{"compound": "Ag2CdSiTe4", "space_group": "I-42m", "method": "r2SCAN+rVV10", "average volume per atom [Å³ per atom]": 31.0}
{"compound": "SnTi₂Se₆", "space_group": "No. 148", "method": "r2SCAN+D3(BJ)", "average volume per atom [Å³ per atom]": 23.6}
{"compound": "AgBi₃O₆", "space_group": "No. 10", "method": "HSE03", "average volume per atom [Å³ per atom]": 15.4}
{"compound": "AgCuAl₂Te₄", "space_group": "No. 82", "system": "+2% biaxial strain in the (100) plane", "method": "PBEsol", "average volume per atom [Å³ per atom]": 28.7}
{"compound": "ordered Sr₀.₅Ca₁.₅Pt₂Ga", "space_group": "No. 5", "method": "BEEF-vdW", "average volume per atom [Å³ per atom]": 22.7}
{"compound": "4H-SiC", "system": "at 7.5 GPa", "method": "PET-OMAD-S (machine-learned potential)", "average volume per atom [Å³ per atom]": 10.0, "measured": "SiC (27-layer polytype, R3m) at ambient pressure: volume 10.34 Å³/atom (diffraction)"}
{"compound": "LaMnSbO₆", "space_group": "No. 149", "system": "-1% biaxial strain in the (10-10) plane", "method": "MACE-MPA-0 (machine-learned potential)", "average volume per atom [Å³ per atom]": 13.3}
{"compound": "Co₂NiRu₅", "space_group": "No. 139", "method": "r2SCAN", "average volume per atom [Å³ per atom]": 12.5}
{"compound": "gray tin (Sn)", "method": "TPSS", "average volume per atom [Å³ per atom]": 36.0, "measured": "volume 34.19 Å³/atom (diffraction)"}
{"compound": "InPS₄", "space_group": "No. 82", "method": "r2SCAN", "average volume per atom [Å³ per atom]": 24.9, "measured": "volume 23.87 Å³/atom (diffraction)"}
{"compound": "Si₃C", "space_group": "No. 156", "system": "at 20 GPa", "method": "r2SCAN", "remark": "doubtful: the cell's symmetry or starting geometry may have kept it from a lower structure", "average volume per atom [Å³ per atom]": 11.8}
{"compound": "Ba₂IrAgC", "space_group": "No. 123", "method": "PBEsol", "average volume per atom [Å³ per atom]": 25.6}
{"compound": "BaCdAu2Zn", "space_group": "F222", "method": "vdW-DF-cx", "average volume per atom [Å³ per atom]": 23.7}
{"compound": "W2N", "space_group": "Pnnm", "method": "PBEsol", "average volume per atom [Å³ per atom]": 12.1}
{"compound": "ordered Mg₀.₅Zn₀.₅O", "space_group": "No. 129", "method": "PBEsol", "average volume per atom [Å³ per atom]": 9.6}
{"compound": "ordered Mg₀.₂₅Cd₀.₇₅Te", "space_group": "No. 156", "method": "PBEsol", "average volume per atom [Å³ per atom]": 34.0}